{"compound": "TaSb3O7", "space_group": "C2221", "method": "HSE06", "calculated minimum direct energy gap [eV]": 2.25}
{"compound": "orthorhombic-I hafnium(IV) oxide", "method": "HSE06", "calculated minimum direct energy gap [eV]": 6.13, "measured": "HfO2 (phase not stated): smallest direct gap = 5.9 eV"}
{"compound": "corundum-type Mg4Ta2O9", "space_group": "P-3c1", "method": "HSE06", "calculated minimum direct energy gap [eV]": 5.98, "calculated SOC-corrected band gap [eV]": 5.92}
{"compound": "monoclinic Ag2TeO3 (silver(I) tellurite)", "space_group": "P2_1/c, No. 14", "method": "HSEsol", "calculated minimum direct energy gap [eV]": 3.31, "calculated SOC-corrected band gap [eV]": 3.11, "density ρ [g cm⁻³]": 7.24, "decomposition energy ΔEd (compound minus competing phases) [meV/atom]": 64}
{"compound": "monoclinic K2Se2O7", "space_group": "C2/c, No. 15", "method": "HSE06", "calculated minimum direct energy gap [eV]": 5.46, "calculated SOC-corrected band gap [eV]": 5.37}
{"compound": "orthorhombic BiCdS2Cl", "space_group": "Pnma, No. 62", "method": "HSE06", "calculated minimum direct energy gap [eV]": 2.82, "calculated SOC-corrected band gap [eV]": 2.26}
{"compound": "NaLaSe2", "space_group": "R-3m", "method": "HSE06", "calculated minimum direct energy gap [eV]": 3.40}
{"compound": "MoOF3", "space_group": "Imm2", "method": "HSE06+D3", "calculated minimum direct energy gap [eV]": 2.89, "calculated SOC-corrected band gap [eV]": 2.79, "density ρ [g cm⁻³]": 4.20, "decomposition energy ΔEd (compound minus competing phases) [meV/atom]": 16}
{"compound": "orthorhombic palladium disulfide", "space_group": "Pbca, No. 61", "method": "HSE06", "calculated minimum direct energy gap [eV]": 1.74}
{"compound": "rhombohedral PbMgO3", "space_group": "R3c, No. 161", "method": "HSE06", "calculated minimum direct energy gap [eV]": 2.20, "calculated SOC-corrected band gap [eV]": 2.18, "density ρ [g cm⁻³]": 7.77, "decomposition energy ΔEd (compound minus competing phases) [meV/atom]": 4}
{"compound": "monoclinic Mg2Cd2TeSe3", "space_group": "C2, No. 5", "method": "HSE06", "calculated minimum direct energy gap [eV]": 2.38}
{"compound": "Ag2CdSiS4", "space_group": "Pmn21", "method": "HSE06", "calculated minimum direct energy gap [eV]": 2.21, "calculated SOC-corrected band gap [eV]": 2.20, "measured": "band gap = 2.56 eV (powder, diffuse reflectance)"}
{"compound": "monoclinic Hg2As3Br", "space_group": "C2/c, No. 15", "method": "HSE06", "calculated minimum direct energy gap [eV]": 1.78, "calculated SOC-corrected band gap [eV]": 1.50}
{"compound": "tetragonal Ba5Au2O8", "space_group": "I4/mmm, No. 139", "method": "HSE06", "calculated minimum direct energy gap [eV]": 2.85, "calculated SOC-corrected band gap [eV]": 2.85}
{"compound": "monoclinic Sn2OF2", "space_group": "C2/m, No. 12", "method": "HSE06", "calculated minimum direct energy gap [eV]": 3.28, "calculated SOC-corrected band gap [eV]": 3.11}
{"compound": "triclinic AgZn3GaSe5", "space_group": "P1, No. 1", "method": "HSE06", "calculated minimum direct energy gap [eV]": 2.01, "calculated SOC-corrected band gap [eV]": 1.92}